{"formula": "K3Ti(O2)2F3", "sg": "Cmcm", "xc": "r2SCAN + spin-orbit coupling", "r2SCAN gap with the coupling [eV]": 3.09}
{"formula": "ordered SnSe0.75S0.25", "sg": "Pm", "xc": "r2SCAN + spin-orbit coupling", "r2SCAN gap with the coupling [eV]": 0.82, "expt.": "SnSe0.75S0.25 (alloy, Pnma): band gap 0.94 eV (300 K)"}
{"formula": "In3PtLi3O8", "sg": "R-3m", "xc": "r2SCAN + spin-orbit coupling", "r2SCAN gap with the coupling [eV]": 2.48}
{"formula": "ZnCdMg30O32", "sg": "P4/mmm", "xc": "r2SCAN + spin-orbit coupling", "r2SCAN gap with the coupling [eV]": 4.75}